DFT-PBEsol gives SrBaTi₂O₆ (P4/mmm, No. 123) a cell volume per atom of 12.1 Å3/atom.
As measured, Ge (Fd-3m) has a highest zone-centre phonon of 300.5 cm⁻¹ (diamond cubic, 300 K, micro-Raman spectroscopy). AM05 gives diamond-cubic germanium (Fd-3m, No. 227) (remark: without LO-TO splitting) a top zone-centre optical mode of 287 cm⁻¹.
PET-MAD-S 1.6 (machine-learned potential) gives PtNiAl₂ (Pmn2₁, No. 31) (uniaxial strain ∥ [010]: -1.5%) a cell volume per atom of 13.7 Å3/atom.
DFT-r2SCAN gives RuFeTe₄ (P2/m, No. 10) a cell volume per atom of 22.2 Å3/atom.
PET-OMat-S (machine-learned potential) gives MgIrSb₂ (R3m, No. 160) a cell volume per atom of 29.7 Å3/atom.
DFT-PBE gives Ta₃W₂C₅ (I4/mmm, No. 139) ((001)-plane biaxial strain: +1.6%, cell clamped out of plane) an average nearest-neighbour interatomic distance of 2.212 Å, a shortest bond length from W to its first coordination sphere of 2.221 Å and a longest W–neighbour distance in the first coordination sphere of 2.253 Å.
DFT-PBE predicts that Ag₂Au₂SSe (Amm2, No. 38) has a cell volume per atom of 23.8 Å3/atom.
DFT-PBE gives Hg₃SSeTe (P3m1, No. 156) ((0001)-plane biaxial strain: +1.6%, cell clamped out of plane) an E_strain of 4.367 meV atom⁻¹ and an average in-plane stress (tensile positive) of 1.362 GPa.
DFT-PBEsol gives an ultrathin sheet of MoTeSe a work function φ of 4.34 eV.
DFT-PBE predicts that an ultrathin sheet of germanium monosulfide has an electron affinity of 3.34 eV.
MACE-MPA-0 (machine-learned potential) predicts that FeB-type YPt has a cell volume per atom of 22.5 Å3/atom.
DFT-PBEsol gives Ag₄SnSe₂S₂ (P-42₁m, No. 113) a cell volume per atom of 22.4 Å3/atom.
DFT-PBEsol predicts that CsRbTeI₆ (F-43m, No. 216) (uniaxial strain ∥ [001]: +3%) has an average electron effective mass of 0.24 mₑ.
DFT (LDA) gives hcp Cu (P63/mmc) (-2% biaxial strain in the (0001) plane) a density of states within about 0.2 eV of the Fermi energy of 0.310 states/eV per atom, a mean Fermi velocity ⟨vF⟩ of 10.40 10⁵ m/s, an E_strain of 10.91 meV atom⁻¹ and an average in-plane stress (tensile positive) of -8.447 GPa.
DFT-PBE gives MnVPAs (P3m1, No. 156) a net magnetization of 0.41 μB per atom.
DFT-HSE06 gives Ba₂TiRuO₆ (P4/mmm, No. 123) ((100) biaxial strain, ε = +1.5%) a calculated Eg of 0.00 eV.
BLYP predicts that a sheet of BiAs5Se2Te7 has an ionization energy of 4.72 eV.
DFT-PBE predicts that Zr₃TiO₈ (I-42m, No. 121) ((001) biaxial strain, ε = -0.75%) has a cell volume per atom of 11.2 Å3/atom.
DFT-PBEsol predicts that BaSrBi (I4/mmm, No. 139) has a cell volume per atom of 39.7 Å3/atom.
HSE06@PBE predicts that Ge2As2Te5 (P-3m1) (+0.8% biaxial strain in the (0001) plane) has a calculated Eg of 0.44 eV.
DFT-HSE06 predicts that Au₂ClBr (P3m1, No. 156) has a calculated Eg of 1.00 eV.
optB88-vdW predicts that RuFe2Pt (P4/mmm) (-0.5% biaxial strain in the (001) plane) has a net magnetization of 0.00 μB per atom.
LAK gives Sc₄Fe₂InAl (Pmmm, No. 47) (remark: doubtful: it includes the strain energy of another functional's geometry) an enthalpy of formation of -0.10 eV atom⁻¹.
In the lab, unstrained EuAl2Si2 (P-3m1) shows a saturation moment per atom of 1.4 μB (single crystal, in a saturating field, 2 K, SQUID magnetisation). DFT (LDA) predicts that EuAl₂Si₂ (P-3m1, No. 164) (uniaxial strain ∥ [0001]: +1.5%) has a net magnetization of 1.40 μB per atom.